ordered W0.5Mo0.5TeS (Pmn21) | r2SCAN+rVV10 | formation energy: -0.45 eV per atom
silica(12-32) slab (R32) | DFT-r2SCAN (remark: may be polar) | surface energy: 1.64 J/m²; vs lab value: SiO2 (phase not stated): mean surface energy 0.2577 J/m² (powder, filler surface in air, sum of dispersion and polar components, gravimetric wetting measurement)
Zn2BeTe3 (Cmc21) | r2SCAN+rVV10 | volume: 26.1 Å³ per atom
TlSiSe3 (R-3) | r2SCAN+rVV10 | volume: 25.8 Å³ per atom
ordered ZnTe0.5S0.5 (I-42d) | DFT-HSE06 | magnetic moment: 0.00 μB per atom
PdAu3Sb4 (P-3m1) | anisotropic Eliashberg theory in r2SCAN | superconducting temperature by anisotropic Eliashberg theory in r2SCAN: 1.2 K
double perovskite strontium copper tellurate | r2SCAN+U | volume: 12.6 Å³ per atom; vs lab value: volume 12.49 Å³/atom (diffraction)
magnesium metavanadate (C2/m), temperature: 300 | Boltzmann equation in PET-MAD, on a structure that the potential relaxed and DFT didn't | mean lattice thermal conductivity at 300 K by the Boltzmann equation in a learned potential: 4.54 W/(m K) | lattice thermal conductivity in its best direction at 300 K by the Boltzmann equation in a learned potential: 6.19 W/(m K) | lattice thermal conductivity in its worst direction at 300 K by the Boltzmann equation in a learned potential: 3.12 W/(m K) | ratio of the best direction's lattice thermal conductivity to the worst's at 300 K by the Boltzmann equation in a learned potential: 1.98 | mean lattice thermal conductivity with one isotope of each element at 300 K by the Boltzmann equation in a learned potential: 4.56 W/(m K) | mean width of the phonons, as a share of their frequency, at 300 K by the Boltzmann equation in a learned potential: 3.82 %
KBaCu2Sb2(11-1) slab (P21/c) | r2SCAN+rVV10 | work function: 3.55 eV
BaPd (Fm-3m) | DFT-r2SCAN | density: 6.02 g/cm³ | cohesive energy: 3.53 eV/atom | states at Fermi level: 0.024 per eV per atom
platinum(II) iodide (Pnnm), temperature: 900, bands: hse06, carriers: electrons, doping: 19 | r2SCAN's bands fitted to HSE06's (with spin-orbit coupling) | band gap of the bands used, in HSE06 with spin-orbit coupling: 1.94 eV
CaTh2CuAs3Te (C2) | DFT-r2SCAN | volume: 24.9 Å³ per atom